According to GGA-PBEsol, MoN₃Sc (space group Cmcm, No. 63) has a hole effective mass (harmonic mean over directions) of 0.527 m0, a shear modulus (VRH average) of 67.96 GPa, a Hill Young's modulus EH of 179.7 GPa, a ν (Hill average) of 0.322 and a longitudinal sound speed in the polycrystalline material of 7.104 km s⁻¹. According to r²SCAN, GeO2 (space group Ima2) has a static k value of 4.1. When GeO2 (P42/mnm) is measured, the static permittivity is 14.5 (single crystal, in the basal plane, infrared reflectance). According to r²SCAN, wurtzite CdTe (space group P63mc) (-1% uniaxial strain along [0001]) has a frequency of the lowest Γ-point optical mode (negative values denote imaginary frequencies) of 27.64 1/cm. At the PET-MAD-S 1.6 (machine-learned potential) level, Bi₂GeIn₄S (space group I4̄2m, No. 121) (remark: without LO-TO splitting) shows a maximum zone-center phonon frequency (no LO-TO splitting) of 213 1/cm. At the r²SCAN level, Ru₃V (space group P6₃/mmc, No. 194) shows a crystal density of 10.95 g/cc, a mean nearest-neighbor separation of 2.612 Å, an a of 5.419 Å, a unit-cell edge length c of 4.223 Å and an average distance from the Ru site to its 12 nearest neighbors of 2.671 Å. At the rev-vdW-DF2 level, WPt3 (space group Pm-3m) shows a near-Fermi-level density of states (DOS, window half-width ≈ 0.2 eV) of 1.631 states/eV per atom and a Fermi-surface average of vF of 2.845 10⁵ m/s. At the MVS level, SnGeS4 (space group I-4) (remark: doubtful) shows a hole effective mass (harmonic mean over directions) of 1.598 m0. At the HSE level, Be₄CdTe₅ (space group I4̄m2, No. 119) (ε_[001] = -1.6%, uniaxial) shows a calculated minimum direct energy gap of 2.408 eV, an energy difference ΔE with respect to the unstrained lattice of 1.369 meV atom⁻¹ and a σ_uniaxial (tensile > 0) of -1.098 GPa. At the GGA-PBEsol level, Nb₄W (space group I4/m, No. 87) (-0.75% biaxial strain parallel to (001)) shows a frequency of the lowest Γ-point optical mode (negative values denote imaginary frequencies) of 147.9 1/cm. According to DD-r2SCANH, LiNbO3-type MgTiO3 (space group R3c) (+2% uniaxial strain along [11-20]) has a calculated minimum direct energy gap of 5.994 eV. In experiments on unstrained MgTiO3 (R-3), the band gap is 3.7 eV (298 K). According to r²SCAN, AlO₃Y (space group Imma, No. 74) (ε_[100] = -1%, uniaxial) has a longest Y bond length in the first coordination shell of 2.338 Å and an average strain perpendicular to the loading direction of 0.208 %. At the r²SCAN level, CoFeRhSi (space group F4̄3m, No. 216) (ε_[001] = +1%, uniaxial) shows a magnetization M of 1.40 μB/atom. According to HSE, AsCu₂Ge₄Sb₅ (space group Cm, No. 8) has a near-Fermi-level density of states (DOS, window half-width ≈ 0.4 eV) of 0.075 states/eV per atom and an excess enthalpy over a mechanical mixture of Imm2 CuGe₂As₃ and Imm2 CuGe₂Sb₃ of -1.693 meV atom⁻¹. At the GGA-PBEsol level, Ta2AlC MAX phase (space group P63/mmc) shows a near-Fermi-level density of states (DOS, window half-width ≈ 0.2 eV) of 0.339 states/eV per atom. According to HSE, Li₂Se₂Sr (space group P3̄m1, No. 164) has a calculated minimum direct energy gap of 4.089 eV. According to DFT-LDA, SSeTe₂Ti₂ (space group P3m1, No. 156) has a near-Fermi-level density of states (DOS, window half-width ≈ 0.2 eV) of 0.470 states/eV per atom. According to PBE0, AlBiN₄Sc₂ (space group Pmmm, No. 47) has a volume of 12.0 Å3/atom. According to r²SCAN, ordered Ba₀.₅Ca₀.₅Se (space group P4/mmm, No. 123) has a shear modulus (VRH average) of 26.93 GPa, a Hill Young's modulus EH of 67.02 GPa, a highest Γ-point phonon frequency of the simulation cell of 165.1 1/cm, an excess enthalpy over a mechanical mixture of Fm3̄m BaSe and Fm3̄m CaSe of 111.6 meV atom⁻¹, a ν (Hill average) of 0.244 and a longitudinal sound speed in the polycrystalline material of 4.282 km s⁻¹. According to MACE-MPA-0 (machine-learned potential), Al₃Hf₂Rh (space group R3̄m, No. 166) has a frequency of the lowest Γ-point optical mode (negative values denote imaginary frequencies) of 78.38 1/cm. According to GGA-PBEsol, Ti (space group P6/mmm, No. 191) (ε_[0001] = +1.5%, uniaxial) has a calculated band gap Eg of 0.00 eV. As measured, unstrained Ti (hexagonal) has a band gap of 0 eV (a metal, no gap). At the TPSS level, Cs₂Pb₂STe₂ (space group C2/m, No. 12) shows a formation energy of -0.73 eV per atom. At the r²SCAN level, ZrNbNiSi3 (space group Amm2) shows a crystal density of 5.818 g/cc, a mean nearest-neighbor separation of 2.527 Å, an a of 3.647 Å, a length of lattice vector b of 3.730 Å, a unit-cell edge length c of 13.72 Å and an average distance from the Nb site to its 10 nearest neighbors of 2.655 Å. According to DSH, K3NaTe4O10 (space group Pm) has a calculated band gap Eg of 5.19 eV. At the GGA-PBEsol level, H₆OsTh (space group R3̄m, No. 166) (+2% biaxial strain parallel to (101̄0)) shows a calculated minimum direct energy gap of 2.365 eV.